Simulation summary

At the PBEsol level, gamma-MnS in P63mc (at 6 GPa) (remark: not the ground state) shows a calculated density of 5.912 g/cm3, an avg. NN distance rNN of 2.124 Å, a smallest first-neighbour distance of manganese of 2.124 Å, a distance from manganese to the furthest atom in its first coordination sphere of 2.205 Å and a (V − V0)/V0 of -42.48 %. In the lab, MnS (wurtzite, P63mc) at ambient pressure shows a density of 3.248 g/cm³.
According to r²SCAN, Ca4MgTe5 in R-3m (at 3 GPa) has an effective mass of electrons of 0.37 m₀.
According to vdW-DF2, Na3K3Zn2NiO6 in P31m has a calculated energy gap of 0.00 eV.
According to MACE-MPA-0 (machine-learned potential), Cs2NaTa3O9 in P-3m1 has an average volume per atom of 13.7 Å3/atom.
According to optB88-vdW, a sheet of K2O (on the lattice of Tl2O) (remark: without LO-TO splitting) has a maximum zone-center phonon frequency (no LO-TO splitting) of 413 cm-1.
At the MGGAC level, K2TlPO4 in Imm2 shows a median energy of optical transitions of 9.861 eV.
At the vdW-DF-cx level, PbCuO2 in Cmmm shows an average volume per atom of 13.8 Å3/atom.
At the r²SCAN level, Sc2Zn5In in Amm2 shows a unit-cell parameter a of 4.419 Å, a b lattice parameter of 5.927 Å, a c-axis lattice parameter of 10.52 Å, a calculated density of 6.405 g/cm3 and an avg. NN distance rNN of 2.767 Å.
According to r²SCAN, Ga5Al2P4Sb3 in R3m (-1.2% biaxial strain in the (10-10) plane) has a unit-cell parameter a of 4.083 Å, a c-axis lattice parameter of 69.30 Å, a calculated density of 4.485 g/cm3, an avg. NN distance rNN of 2.419 Å, a smallest first-neighbour distance of antimony of 2.557 Å and a distance from antimony to the furthest atom in its first coordination sphere of 2.632 Å.
At the PET-OMAD-S (machine-learned potential) level, Pb3Si3N8 in P-6 (remark: without LO-TO splitting) shows a maximum zone-center phonon frequency (no LO-TO splitting) of 892 cm-1.
At the r²SCAN level, MgCoIr2B in P4/mmm shows an average volume per atom of 12.7 Å3/atom.
According to PBEsol, AuGaS2 in I-42d (remark: doubtful) has an average volume per atom of 20.7 Å3/atom.
At the HSE06 level, NaAlSe2 in I-42d shows a calculated energy gap of 3.63 eV.
According to HISS, HfAuSi2 in P4/nmm (remark: without LO-TO splitting) has a maximum zone-center phonon frequency (no LO-TO splitting) of 310 cm-1.
At the LDA level, Fe4PtNi in P6/mmm (+2% biaxial strain in the (0001) plane) shows a mean density of states in a window of roughly ±0.2 eV centred on EF of 1.357 states/eV per atom, a spin polarization near EF of 27.92 % and a maximum local spin moment of 1.983 Bohr magnetons.
According to TASK, FeNiSe4 in P21/c has a mean density of states in a window of roughly ±0.4 eV centred on EF of 0.585 states/eV per atom, a spin polarization near EF of -2.49 % and a maximum local spin moment of 2.032 Bohr magnetons.
At the r²SCAN level, In6PBi2Sb3 in Cm (+2% uniaxial strain along [001]) shows an average volume per atom of 34.8 Å3/atom.
According to PBEsol+D3, ordered Cd0.5Zn0.5Se in P3m1 has a lowest optical-branch frequency at the BZ center (negative for an imaginary mode) of 29.79 cm-1.
At the PBEsol level, PdAg2Sn4 in R-3m shows a ΔEf of -0.15 eV/atom.
According to LDA, C18H4I4N4S4 in P-1 (at 2 GPa) has a harmonic mean of the directional hole effective masses of 2.603 m₀.
According to HSE06, SnGeO3 in Cmcm has a ΔEf of -1.36 eV/atom.
According to HSE06, silver indium selenide in P42/m (-0.5% uniaxial strain along [100]) has an average volume per atom of 38.1 Å3/atom. Experimentally, unstrained AgInSe2 (I-42d) has a volume of 27.27 Å³/atom (diffraction).
According to r²SCAN, Ta2MoPd9 in P4/mmm (+3.6% biaxial strain in the (001) plane, other dimensions held) has a mean density of states in a window of roughly ±0.4 eV centred on EF of 0.682 states/eV per atom, a spin polarization near EF of 37.94 % and a maximum local spin moment of 2.797 Bohr magnetons.
According to LC-ωPBE, LiBa2AgP2 in P-6m2 has a calculated energy gap of 5.39 eV.
According to r²SCAN, MnIrCoPb in F-43m has a calculated density of 13.75 g/cm3, an avg. NN distance rNN of 2.720 Å, a unit-cell parameter a of 6.283 Å and an avg. NN distance at the Pb site (8 neighbors) of 2.720 Å.
At the HSE12s level, BaSn in R-3m (remark: doubtful: it includes the strain energy of another functional's geometry) shows a ΔE (vs. P63/mmc phase) of 186.9 meV per atom.
At the LDA level, SbScSeTe2 in R3m shows a ΔEf of -0.80 eV/atom.
According to r²SCAN, Nb2CSb MAX phase in P63/mmc has a bulk modulus B of 178 GPa.
According to LDA, Sr3RuFe2Se9 in P-3m1 has a mean density of states in a window of roughly ±0.4 eV centred on EF of 1.018 states/eV per atom, a spin polarization near EF of -17.17 % and a maximum local spin moment of 2.288 Bohr magnetons.
According to HSE06+D3(BJ), C6H6BrN in P21/m (remark: doubtful: it includes the strain energy of another functional's geometry) has a ΔEf of -0.06 eV/atom.
According to SevenNet-0 (machine-learned potential), LiNbO3-type magnesium titanate has a Voigt–Reuss–Hill shear modulus of 64.39 GPa, an E_Hill of 169.2 GPa, an elastic tensor component C11 of 270.9 GPa, an elastic tensor component C12 of 119.3 GPa, an elastic tensor component C13 of 88.99 GPa and an elastic tensor component C33 of 234.9 GPa.
At the vdW-DF2 level, LiMoPO in Pmma (+2.4% biaxial strain in the (100) plane, other dimensions held) shows a mean density of states in a window of roughly ±0.2 eV centred on EF of 0.663 states/eV per atom.